Computed values

- WSSe, sheet: HSE06@PBE computed widest band gap in the vicinity of the Fermi level 2.277 eV, computed energy gap between occupied and unoccupied states 2.277 eV
- stishovite (SiO2) [P42/mnm], neutral O vacancy, 24-atom cell: r2SCAN computed widest band gap in the vicinity of the Fermi level 4.161 eV, computed energy gap between occupied and unoccupied states 4.161 eV; vs expt.: undoped SiO2 (P42/mnm): optical gap = 8.75 eV (single crystal, 290 K, optical absorption threshold)
- rutile (TiO2), Hf on the Ti site (Hf_{Ti}), 1 of 8 replaced: HSE06 computed widest band gap in the vicinity of the Fermi level 3.394 eV, computed energy gap between occupied and unoccupied states 3.394 eV; vs expt.: undoped TiO2 (rutile, P42/mnm): band gap = 3.0 eV (direct)
- ordered Ga0.8Al0.2P [Cm, no. 8], Si on the P site (Si_{P}) (site 4 of 5), 1 of 15 replaced: PBEsol computed widest band gap in the vicinity of the Fermi level 1.265 eV, computed energy gap between occupied and unoccupied states 0.000 eV
- Ti2N2ClBr [R3m], Se substituting for Cl, 1 in 4: PBE+D3(BJ) computed widest band gap in the vicinity of the Fermi level 0.536 eV, computed energy gap between occupied and unoccupied states 0.000 eV
- chalcopyrite LiInS2, Sb on the S site (Sb_{S}), doped with 25% antimony: r2SCAN computed widest band gap in the vicinity of the Fermi level 0.875 eV, computed energy gap between occupied and unoccupied states 0.564 eV; vs expt.: undoped LiInS2 (Pna21): band gap = 3.6 eV
- Ge2SiN4 [I-42d, no. 122], Sb on the Ge site (Sb_{Ge}), 1 of 8 replaced: r2SCAN computed widest band gap in the vicinity of the Fermi level 1.794 eV, computed energy gap between occupied and unoccupied states 0.000 eV
- Mg5ZnO6 [Amm2], Au substituting for Mg (site 3 of 5), 1 in 20: B3LYP (remark: doubtful) computed widest band gap in the vicinity of the Fermi level 2.199 eV
- ordered Si0.5Ge0.5O2 [Cmmm, no. 65], Ga on the Ge site (Ga_{Ge}), -2.25% equibiaxial strain parallel to (001), a {001} plane of the underlying tetragonal lattice, Ga doping level 25%: PBEsol computed widest band gap in the vicinity of the Fermi level 3.659 eV, computed energy gap between occupied and unoccupied states 0.000 eV
- Hf3S4Se2, Br on the S site (Br_{S}) (site 1 of 2) in a sheet, doped with 8.33% bromine: PBE computed widest band gap in the vicinity of the Fermi level 0.821 eV, computed energy gap between occupied and unoccupied states 0.000 eV
- ScBiSb2Te6, neutral vacancy on the Te sublattice (V_{Te}) (site 4 of 6) in a sheet, calculated in a cell of 20 atoms: HSE06 computed widest band gap in the vicinity of the Fermi level 0.478 eV, computed energy gap between occupied and unoccupied states 0.329 eV
- ordered ZrS1.5Se0.5 [P3m1, no. 156]: HSE03 computed widest band gap in the vicinity of the Fermi level 0.932 eV, computed energy gap between occupied and unoccupied states 0.932 eV
- ordered Si0.5Ge2.5N4 [Pm, no. 6], neutral vacancy on the Ge sublattice (V_{Ge}) (site 4 of 5), calculated in a cell of 28 atoms: AM05 computed widest band gap in the vicinity of the Fermi level 1.863 eV, computed energy gap between occupied and unoccupied states 0.000 eV
- BeMgO2 [P3m1]: HSE06@PBE computed widest band gap in the vicinity of the Fermi level 6.136 eV, computed energy gap between occupied and unoccupied states 6.136 eV
- Mg3ZnO4 [R-3m]: HSE06+D3(BJ) computed widest band gap in the vicinity of the Fermi level 4.857 eV, computed energy gap between occupied and unoccupied states 4.857 eV
- Ba3HfTi2O9 [Cmm2], P substituting for O (next to 2 Hf), 1 in 18: r2SCAN+D3(BJ)-ATM computed widest band gap in the vicinity of the Fermi level 1.126 eV, computed energy gap between occupied and unoccupied states 0.654 eV
- YLuTa2O8 [C2], neutral Lu-on-Ta antisite (site 1 of 2), 24-atom cell: PBE computed widest band gap in the vicinity of the Fermi level 3.911 eV, computed energy gap between occupied and unoccupied states 0.087 eV
- ordered Hf0.5Zr0.5S2 [P-3m1, no. 164], Nb on the Zr site (Nb_{Zr}), 1 of 9 replaced: r2SCAN+rVV10 computed widest band gap in the vicinity of the Fermi level 0.625 eV, computed energy gap between occupied and unoccupied states 0.000 eV
- GeSe2, neutral Ge vacancy in a sheet, 36-atom cell: PBE+D3(BJ) computed widest band gap in the vicinity of the Fermi level 0.493 eV, computed energy gap between occupied and unoccupied states 0.493 eV
- Hf3ZrO8 [Pmm2], neutral O vacancy (site 3 of 6), 24-atom cell: PBEsol computed widest band gap in the vicinity of the Fermi level 2.612 eV, computed energy gap between occupied and unoccupied states 1.058 eV
- ordered Sn0.5Si0.5O2 [Cmmm, no. 65], neutral native O interstitial (O_{i}), calculated in a cell of 24 atoms: HSE06 computed widest band gap in the vicinity of the Fermi level 3.851 eV, computed energy gap between occupied and unoccupied states 3.851 eV
- sodium manganese iron chloride Na4MnFeCl8 [P2/m, no. 10]: HSE06 (remark: doubtful) computed widest band gap in the vicinity of the Fermi level 4.048 eV
- BaHCl [P4/nmm], neutral H vacancy, 24-atom cell: HSE06@PBE computed widest band gap in the vicinity of the Fermi level 3.283 eV, computed energy gap between occupied and unoccupied states 0.806 eV, net spin magnetization integrated over the cell 1 μB, largest local magnetic moment (spin contribution) 0.029 μB
- BiSbSeTe2 [P1, no. 1], neutral vacancy on the Se sublattice (V_{Se}) (next to 2 Bi and 1 Sb), calculated in a cell of 30 atoms: HSE06@PBE computed widest band gap in the vicinity of the Fermi level 0.505 eV, computed energy gap between occupied and unoccupied states 0.505 eV